Calculated properties

We ran r2SCAN meta-GGA on Li2CoGeS4 (Pc, monoclinic) and found that its atomic volume is 19.8 Å³/atom. We ran r2SCAN meta-GGA on alpha-MgH2 (P42/mnm, tetragonal) and found that its atomic volume is 10.0 Å³/atom. As measured, it has a volume of 10.27 Å³/atom (diffraction). When CaMoN3 (C2/m, monoclinic) is calculated with r2SCAN meta-GGA, the atomic volume is 14.0 Å³/atom. When Sr6ZrO8 (Fm-3m) is calculated with r2SCAN meta-GGA, the atomic volume is 17.4 Å³/atom. We ran r2SCAN meta-GGA on ordered BaHf0.5Zr0.5O3 (Fm-3m, cubic) and found that its atomic volume is 14.7 Å³/atom. When AuCrSe2 (R-3m, rhombohedral) is calculated with r2SCAN meta-GGA, the atomic volume is 22.5 Å³/atom. When Li2VO(SO4)2 (I4cm, tetragonal) is calculated with r²SCAN+U, the atomic volume is 12.1 Å³/atom. When orthorhombic SnF2 is calculated with r2SCAN meta-GGA, the atomic volume is 18.3 Å³/atom. As measured, SnF2 (P212121) has a volume of 18.11 Å³/atom (diffraction). When Sr6Fe(CN2)2N3 (P21212, orthorhombic) is calculated with r2SCAN meta-GGA, the atomic volume is 17.6 Å³/atom. Experiment gives Sr6Fe(CN2)2N3 (P21212) a volume of 17.62 Å³/atom (295 K, diffraction). When BiSb3S6 (P21/m, monoclinic) is calculated with r²SCAN+rVV10, the atomic volume is 25.0 Å³/atom. We ran r²SCAN+rVV10 on Tl3VS4 (I-43m, cubic) and found that its atomic volume is 26.4 Å³/atom. Experimentally, Tl3VS4 (I-43m) has a volume of 26.41 Å³/atom (diffraction). When LaCuO3 (Ama2) is calculated with r2SCAN meta-GGA, the atomic volume is 13.9 Å³/atom. Experiment gives LaCuO3 (P4/mmm) a volume of 11.59 Å³/atom (diffraction). We ran r2SCAN meta-GGA on CuPtRhS4 (Imma, orthorhombic) and found that its atomic volume is 17.3 Å³/atom. We ran r²SCAN+U on La7AgMn8O24 (Pm-3m, cubic) and found that its atomic volume is 11.7 Å³/atom. We ran r²SCAN+U on Ba2FeInO5 (Imma, orthorhombic) and found that its atomic volume is 15.9 Å³/atom. We ran r2SCAN meta-GGA on Nb3AsTe3 (P63/m, hexagonal) and found that its atomic volume is 24.4 Å³/atom.